DFT results

mBEEF run on Hf₃Ga₂ (space group P4/mbm), (001) biaxial strain, ε = +2% finished: volume = 18.7 Å^3/atom
r2SCAN meta-GGA run on Sc4MnRu (space group Pmmn) finished: volume = 20.1 Å^3/atom
DFT (PBEsol) run on KGdTe₂ (space group R-3m) finished: volume = 34.9 Å^3/atom [experiment: volume = 35.66 Å³/atom (diffraction)]
HSE06 hybrid DFT run on KAlTe₂ (space group C2/c) finished: volume = 37.8 Å^3/atom
PET-MAD-S 1.6 (machine-learned potential) run on In₃AlB₈ (space group P6/mmm) finished: volume = 11.0 Å^3/atom
HSE06 hybrid DFT run on SrSn2Se3 (space group Immm), +2.4% uniaxial strain along [010] finished: volume = 29.2 Å^3/atom
DFT (PBEsol) run on PbSn5Se6 (space group C2/m) finished: volume = 26.7 Å^3/atom
HSE06 hybrid DFT run on tetragonal Cr₂B finished: volume = 9.0 Å^3/atom [experiment: volume = 9.67 Å³/atom (diffraction)]
DFT (PBEsol) run on Zr₄TiSe₅ (space group C2/m) finished: volume = 20.4 Å^3/atom
PET-OMat-S (machine-learned potential) run on Ru9Ni (space group P-6m2), -3.6% biaxial strain in the (0001) plane finished: volume = 12.8 Å^3/atom
DFT (PBEsol) run on Ga₂Al₅Sb₇ (space group R3m), (0001) biaxial strain, ε = +2% finished: volume = 30.0 Å^3/atom
revTPSS run on TiTe₃ (space group P4/mmm) finished: volume = 27.9 Å^3/atom
PET-MAD-S 1.6 (machine-learned potential) run on HfTi₃Sn₂ (space group P-6m2) finished: volume = 19.1 Å^3/atom
HSE06 hybrid DFT run on K₂MoOCl₅ (space group I4mm) finished: volume = 26.9 Å^3/atom [experiment: K2MoOCl5 (Pnma): volume = 25.21 Å³/atom (diffraction)]
EAM (force field) run on Co₃PdPtNi₃ (space group Fmmm) finished: volume = 11.9 Å^3/atom
r2SCAN meta-GGA run on LaZnGe (space group P6₃/mmc) finished: volume = 23.1 Å^3/atom
HSE06 hybrid DFT run on Sr₂Cu₂O₅ (space group Pbam), +2.4% uniaxial deformation along [100] finished: volume = 12.5 Å^3/atom
DFT (PBEsol) run on IrRhSi₂ (space group P2₁/m), (010) biaxial strain, ε = +1% finished: volume = 13.9 Å^3/atom
HSE06 hybrid DFT run on ScZr₂Au₃Al₃ (space group Amm2), (001) biaxial strain, ε = +1% finished: volume = 18.7 Å^3/atom
r2SCAN meta-GGA run on Li₃SbS₃ (space group R-3), (0001) biaxial strain, ε = -2% finished: volume = 20.4 Å^3/atom
r2SCAN meta-GGA run on rutile GeO₂ (space group P4₂/mnm), -0.5% uniaxial deformation along [100] finished: volume = 9.3 Å^3/atom [experiment: unstrained GeO2 (P42/mnm): volume = 9.21 Å³/atom (diffraction)]
DFT (PBEsol) run on Mn₂Sn (space group P-62m), spin-restricted finished: volume = 13.8 Å^3/atom [experiment: Mn2Sn (P63/mmc): volume = 15.23 Å³/atom (diffraction)]
DFT (PBEsol) run on RuSbP (space group Pmn21) finished: volume = 17.5 Å^3/atom
rVV10 run on C₆H₃F₃ (space group C2/c), P = 1 GPa finished: volume = 10.0 Å^3/atom [experiment: C6H3F3 (C2/c) at ambient pressure: volume = 11.65 Å³/atom (233 K, diffraction)]
r2SCAN meta-GGA run on Ta₂MnFeIr₂Al₂ (space group P-4m2) finished: volume = 14.1 Å^3/atom
HSE06 hybrid DFT run on LaTiO3 (space group Imma) finished: volume = 12.1 Å^3/atom [experiment: LaTiO3 (Pm-3m): volume = 12.05 Å³/atom (diffraction)]
HSE06 hybrid DFT run on VCo₃ (space group P6₃/mmc), (10-10) biaxial strain, ε = -3% finished: volume = 9.9 Å^3/atom [experiment: unstrained VCo3 (P6/mmm): volume = 11.21 Å³/atom (diffraction)]
DFT (PBEsol) run on NiPdGe2O8 (space group Imm2) finished: volume = 9.5 Å^3/atom
r2SCAN meta-GGA run on MgCu₂SiS₄ (space group Pmn2₁), (001) biaxial strain, ε = -0.5% finished: volume = 18.5 Å^3/atom [experiment: unstrained MgCu2SiS4 (Pmn21): volume = 18.83 Å³/atom (293 K, diffraction)]
PET-MAD-S 1.6 (machine-learned potential) run on Be3SeTe2 (space group Cc) finished: volume = 20.7 Å^3/atom
HSE06 hybrid DFT run on Pb₃Sn₂S₂Te₃ (space group R3m) finished: volume = 30.4 Å^3/atom
PET-MAD-S 1.6 (machine-learned potential) run on Li2NaTaSe2S2 (space group Fmm2) finished: volume = 25.0 Å^3/atom